{"compound": "cubic V4GaS8", "observed": "volume 17.34 Å³/atom (diffraction)", "method": "GGA-PBE", "volume [Å³ per atom]": 17.5}
{"compound": "MgTe2O5", "space_group": "Pbcn, No. 60", "method": "r²SCAN+D3", "remark": "of the electrons alone, at long wavelengths", "refractive index": 2.05, "birefringence": 0.143}
{"compound": "minium (Pb3O4)", "observed": "band gap 2.14 eV (red lead)", "method": "HSE06, corrected for spin-orbit coupling", "calculated band gap [eV]": 2.11}
{"compound": "EuKGeS4", "space_group": "P2_1, No. 4", "method": "B3LYP", "lattice constant a [Å]": 6.778, "lattice constant b [Å]": 6.913, "lattice constant c [Å]": 8.813, "cell angle β [degrees]": 106.17}
{"compound": "β-Ga2O3", "observed": "a = 4.982, c = 13.433 Å (298 K, on the paper's own axes)", "method": "HSE", "lattice constant a [Å]": 12.294, "lattice constant b [Å]": 3.047, "lattice constant c [Å]": 5.814, "cell angle β [degrees]": 103.78}
{"compound": "SrTa2O6", "space_group": "Pnma", "observed": "band gap 4.4 eV (powder, diffuse-reflection absorption spectroscopy)", "method": "vdW-DF3-opt2", "calculated band gap [eV]": 3.36}
{"compound": "Heusler MnRh2Ge", "observed": "saturation moment per atom 1.07 μB (L21, spontaneous magnetisation at 4.2 or 5 K)", "method": "AM05", "remark": "in its own antiferromagnetic order", "magnetic moment [μB per atom]": 0.00}
{"compound": "Mn2SiO4", "space_group": "Pnma", "observed": "a = 10.6, b = 6.258, c = 4.903 Å (diffraction, on the paper's own axes)", "method": "B3LYP", "lattice constant a [Å]": 10.707, "lattice constant b [Å]": 6.302, "lattice constant c [Å]": 4.930}
{"compound": "cubic double perovskite WZnBa2O6", "observed": "static permittivity 29.1 (ceramic, at 6.8 GHz, sintered at 1330 C)", "method": "PBE+D3", "static dielectric constant": 34.5}
{"compound": "elpasolite BiNaCs2Cl6", "method": "DFT-LDA", "formation energy [eV per atom]": -1.79}
{"compound": "mullite-type Fe4Bi2O9", "observed": "ordered moment 3.52 μB (single crystal, for Fe, 15 K, single-crystal neutron diffraction)", "method": "BLYP", "spin moment of Fe [μB]": 3.60, "spin moment of O [μB]": 0.20}
{"compound": "gamma′-AlNi3", "observed": "a = 3.57 Å (property table)", "method": "RPBE", "lattice constant a [Å]": 3.598}